DFT results

At the DFT (r2SCAN) level, a BiY<sub>2</sub>O<sub>2</sub>(103) slab (space group I4/mmm, No. 139) shows an adsorption energy of intact H<sub>2</sub> (r²SCAN) of -0.11 eV. As measured, NaTaO3 (Pnma) has a band gap of 4.1 eV (orthorhombic, direct) and a density of 7.119 g/cm³ (perovskite type, X-ray cell volume). According to hybrid DFT (HSE06), orthorhombic perovskite sodium tantalate (space group Pnma, No. 62) has a calculated min. direct gap of 4.17 eV, a calculated density of 7.12 g/cm^3 and a ΔE vs. competing phases of -51 meV/atom. At the hybrid DFT (HSE06) level, FeMg<sub>7</sub>Cu<sub>16</sub>O<sub>32</sub> (space group P1, No. 1) (remark: the magnetic order is undecided) shows a magnetic moment of 0.07 μB per atom. At the DFT (r2SCAN) level, Ni<sub>9</sub>ScU<sub>2</sub> (space group R3m, No. 160) (remark: the magnetic order is undecided) shows a maximum local magnetic moment of 1.92 Bohr magnetons, a net magnetization of 0.22 T, an absolute spin polarisation at the Fermi level of 69 % and a magnetic energy difference ΔE = E<sub>other</sub> − E<sub>FM</sub> (lowest-energy other order) of 1 meV per magnetic atom. According to r²SCAN+rVV10, the (110) surface of AgMg2GaTe4 (space group I-42m) has a specific surface energy of 0.43 J/m². According to DFT (r2SCAN), ZnPtY<sub>2</sub> (space group P2<sub>1</sub>/m, No. 11) has a magnetic moment of 0.00 μB per atom. At the DFT (r2SCAN) level, a neutral iron vacancy in Pt<sub>5</sub>CoFe<sub>2</sub> (space group Pbam, No. 55) (at the Fe-rich extreme) shows an energy of formation of 1.74 eV. According to r²SCAN+rVV10, ZnAuSc<sub>2</sub> (space group P4/mmm, No. 123) has an enthalpy of formation of -0.65 eV per atom. According to a learned potential, on slabs that it relaxed and DFT didn't, Sn<sub>2</sub>MgO<sub>5</sub> (space group Cmcm, No. 63) has an area-weighted surface energy of the Wulff shape (MLIP-relaxed slabs, no DFT relaxation) of 1.23 J/m², a percentage area of the dominant form in the equilibrium habit, from slabs optimised with a machine-learned interatomic potential and not DFT of 46 %, a Wulff shape flatness (MLIP-relaxed slabs, no DFT relaxation) of 1.39, an elongation of the Wulff construction from slabs optimized with a machine learning interatomic potential but not with DFT of 1.06 and an ECS sphericity from MLFF-relaxed slabs without DFT relaxation of 0.898. At the rev-vdW-DF2 level, a mitrofanovite Pt<sub>3</sub>Te<sub>4</sub>(0001) slab (space group R-3m, No. 166) shows a specific surface energy of 0.33 J/m². At the DFT (r2SCAN) level, a Ga<sub>2</sub>V<sub>4</sub>CN(01-11) slab (space group P-3m1, No. 164) shows a specific surface energy of 2.11 J/m². At the DFT (r2SCAN) level, a neutral nitrogen vacancy in Co<sub>2</sub>La<sub>3</sub>B<sub>2</sub>N<sub>3</sub> (space group I4/mmm, No. 139) shows a M<sub>tot</sub>(with vacancy) − M<sub>tot</sub>(pristine) of 0.98 Bohr magnetons. At the r²SCAN+rVV10 level, the (01-15) surface of Hf2ZrN2 (space group R-3m) shows a work function Φ of 3.39 eV. According to DFT (r2SCAN), GaZnAg<sub>2</sub>F<sub>7</sub> (space group Imma, No. 74) has an ion-clamped dielectric constant (r²SCAN) of 2.60. At the QSGW with the vertex level, ZnAg<sub>2</sub>GeTe<sub>4</sub> (space group I-4, No. 82) shows a bandgap E<sub>g</sub> (QSGW + vertex) of 1.13 eV and a minimum direct band gap from QSGW with vertex corrections of 1.13 eV. According to DFT (r2SCAN), Sn<sub>2</sub>Cd<sub>2</sub>SbP<sub>3</sub> (space group C2, No. 5) has an enthalpy of formation of -0.13 eV per atom. According to r²SCAN+U, VTi<sub>2</sub>O<sub>4</sub> (space group P-1, No. 2) has a shear modulus of elasticity of 37 GPa and an elastic modulus (E) of 103 GPa. Measurements on CoMoB (Pnma) find a volume of 10.26 Å³/atom (diffraction). According to DFT-PBEsol, CoMoB (space group Pnma, No. 62) (compare: mixture) has a volume calculated with the PBEsol functional of 9.96 Å³/atom and a PBEsol formation energy of -0.513 eV per atom. According to DFT (r2SCAN), a RuMg<sub>3</sub>O<sub>6</sub>(01-12) slab (space group R-3, No. 148) (slab: large) has an energy of hydrogen adsorption with the regularized-restored SCAN (r²SCAN) functional of -2.41 eV. According to DFT (r2SCAN), a Zr<sub>6</sub>C<sub>2</sub>O(001) slab (space group Pnnm, No. 58) has a work function Φ of 2.95 eV. According to r²SCAN+rVV10, the (20-1) surface of PbTi2O6 (space group C2/m) has a specific surface energy of 1.17 J/m². According to DFT (r2SCAN), Ni<sub>2</sub>Fe<sub>5</sub> (space group C2/m, No. 12) has a magnetic moment of 2.25 μB per atom. According to r²SCAN+rVV10, Al<sub>2</sub>Au<sub>2</sub>Te<sub>3</sub>Se (space group C2, No. 5) has an average volume per atom of 28.1 Å³/atom. At the r²SCAN+rVV10 level, InBa<sub>2</sub>O<sub>4</sub> (space group I4/mmm, No. 139) shows a magnetic moment of 0.14 μB per atom.